Simulation summary

MACE-MPA-0 (machine-learned potential) run on C16 Zr2Rh finished: ΔHf = -0.6 eV/atom
DFT (LDA) run on ilmenite-type MgGeO3 [R-3] finished: ΔHf = -2.6 eV/atom [experiment: MgGeO3 (phase not stated): formation enthalpy = -1208.3 kJ/mol (298 K)]
PBE+D3(BJ) run on tolbachite (CuCl2), 2D form, thickness 1 layer finished: ΔHf = -0.5 eV/atom
r²SCAN+SOC run on TaWS4 [Pmma] (remark: doubtful: it includes the strain energy of another functional's geometry) finished: ΔHf = -1.0 eV/atom
DFT-PBEsol run on Na6SO5 [P3] finished: ΔHf = -1.1 eV/atom
PBE+D3(BJ) run on ZrTiN2I2 [Pmm2], 2D form, thickness 1 layer finished: ΔHf = -1.4 eV/atom
revPBE run on HfZrSe2Te2 [P2/m], 2D form, thickness 1 layer (remark: doubtful: it includes the strain energy of another functional's geometry) finished: ΔHf = -1.1 eV/atom
MACE-MPA-0+D3(BJ) (machine-learned potential) run on ε-InSe [P-6m2], 2D form, thickness 1 layer finished: ΔHf = -0.4 eV/atom
DFT-PBE run on Hf2ZrTi3N6 [P2/m] finished: ΔHf = -1.7 eV/atom
PET-MAD-S 1.6 (machine-learned potential) run on TaSe2 [P6_3/mmc] (remark: doubtful: it includes the strain energy of another functional's geometry) finished: ΔHf = -0.9 eV/atom
DFT-PBE run on full-Heusler FeCo2Ge (remark: doubtful: it includes the strain energy of another functional's geometry) finished: ΔHf = -0.1 eV/atom [experiment: formation enthalpy = -46.39 kJ/mol (powder, 298 K, high-temperature direct synthesis calorimetry)]
WC run on InAlSO2 [P1] (remark: doubtful: it includes the strain energy of another functional's geometry) finished: ΔHf = -1.8 eV/atom
DFT-PBEsol run on K3NaBa2Sn2O8 [P1] finished: ΔHf = -1.8 eV/atom
PBE+D3(BJ) run on Sb4S3Se3 [Pmn2_1] finished: ΔHf = -0.3 eV/atom
DFT-PBE run on BaAl2P2 [P6_3/mmc] finished: ΔHf = -0.7 eV/atom
RPBE run on A15 Nb3Ga [Pm-3n] (remark: doubtful: it includes the strain energy of another functional's geometry) finished: ΔHf = -0.2 eV/atom
MACE-MPA-0 (machine-learned potential) run on Ge2BiSb3Te8 [Cm], sheet, 1 layer (remark: doubtful: it includes the strain energy of another functional's geometry) finished: ΔHf = -0.2 eV/atom
DFT-PBEsol run on S phase (MgCuAl2) finished: ΔHf = -0.2 eV/atom [experiment: formation enthalpy = -63.22 kJ/mol, or -0.1638 eV/atom]
PET-OMat-S (machine-learned potential) run on TaMoN2 [P-6] finished: ΔHf = -0.8 eV/atom
PET-OMat-S (machine-learned potential) run on Ru2CoSn [Fm-3m] finished: ΔHf = 0.2 eV/atom
DFT (LDA) run on HfVS4 [P2/m] (remark: doubtful: it includes the strain energy of another functional's geometry) finished: ΔHf = -1.3 eV/atom
DFT-PBE run on HfZrO4 [P2_1] finished: ΔHf = -3.5 eV/atom
rev-vdW-DF2 run on Hf3SSe5 [R3] finished: ΔHf = -1.4 eV/atom
PET-OMat-S (machine-learned potential) run on HfTiNb2Ge8 [C222] finished: ΔHf = -0.4 eV/atom
SevenNet-0 (machine-learned potential) run on Sr2SnRuO6 [I4/m] (remark: not the ground state) finished: ΔHf = -2.0 eV/atom
DFT-PBEsol run on ZrTi4N5 [Immm] finished: ΔHf = -1.9 eV/atom
DFT-PBE run on Au3Y3SeS5 [R3] finished: ΔHf = -1.1 eV/atom
DFT-PBEsol run on WIrO4 [Cmmm] finished: ΔHf = -1.4 eV/atom
DFT (LDA) run on CaIn2 [P6_3/mmc] (remark: doubtful: it includes the strain energy of another functional's geometry) finished: ΔHf = -0.6 eV/atom
r²SCAN+D3(BJ) run on In2SbI [P6_3mc], 2D form, thickness 1 layer finished: ΔHf = -0.2 eV/atom
PET-OMat-S (machine-learned potential) run on Al6PAs5 [Pm] finished: ΔHf = -0.5 eV/atom
DFT-PBEsol run on TaNbC2 [C2/m] finished: ΔHf = -0.7 eV/atom